First-principles data

LaYF6 (P-6, hexagonal) was studied in PBEsol ΔSCF, scaled to measurement, where its estimated lowest 4f→5d absorption energy of Ce³⁺ equals 5.14 eV.
CaSiF6 (R-3, rhombohedral) was studied in PBEsol ΔSCF, scaled to measurement, where its estimated lowest 4f→5d absorption energy of Ce³⁺ equals 4.57 eV.
Ca3Si2P2N8 (P-4) was studied in PBEsol ΔSCF, scaled to measurement, where its estimated lowest 4f→5d absorption energy of Ce³⁺ equals 2.74 eV.
Within PBEsol ΔSCF, scaled to measurement, CaYSi4N7 (P63, hexagonal) is found to have an estimated lowest 4f→5d absorption energy of Ce³⁺ of 2.41 eV.